formula & symmetry & case & experimental value & theory & calculated band gap E$_{g}$ [eV] \\
\hline
Co$_{5}$Pd(10$\bar{1}$0) slab & P$\bar{3}$m1 & 4.4 Å film & - & DFT-HSE06 & 0.00 \\
Zr$_{3}$ZnIn$_{2}$(110) slab & P4/mmm & 8.7 Å film & - & DFT-HSE06 & 0.00 \\
Hf$_{3}$Te$_{2}$Se$_{4}$ & Pm & - & - & GAM & 0.00 \\
Cu3AgIn4Te8 & R3m & - & - & DFT-HSE06 & 0.00 \\
W3Mo2 & Fmmm & (010) surface, 8.9 Å film & - & optB88-vdW & 0.00 \\
Ag2Sn & I4/mmm & (100) surface, 9.1 Å film & - & DFT-HSE06 & 0.00 \\
Ag$_{3}$BrI$_{2}$(010) slab & Imm2 & 20.2 Å film & - & DFT-PBEsol & 1.36 \\
β-indium(II) selenide & P6$_{3}$/mmc & isolated sheet, 1 layer & InSe (P63/mmc): band gap = 1.34 eV (as the energy of the lowest free exciton, at 17 K, by optical absorption, on a single crystal) & HSE06@PBE & 2.30 \\
SrSnTeO$_{6}$(11$\bar{2}$0) slab & P312 & 5.3 Å film & - & DFT-HSE06 & 3.73 \\
Ti7Co6 & R-3m & - & - & DFT-HSE06 & 0.00 \\
Zr$_{2}$Ni$_{4}$ZnAl(10$\bar{1}$0) slab & P$\bar{3}$m1 & 10.5 Å film & - & DFT-r2SCAN & 0.00 \\
BaCaPt(100) slab & P4/nmm & 11.8 Å film & - & BEEF-vdW & 0.00 \\
ScHf$_{3}$Te$_{8}$ & C2/m & - & - & HSE06+D3(BJ) & 0.00 \\
Pd$_{2}$Ni$_{3}$GeSi$_{3}$ & Amm2 & - & - & optB88-vdW & 0.00 \\
SrAl2Po4 & I422 & - & - & DFT (LDA) & 0.82 \\
GaAlSe$_{3}$ & Cmc2$_{1}$ & isolated sheet, 1 layer & - & HISS+SOC & 3.21 \\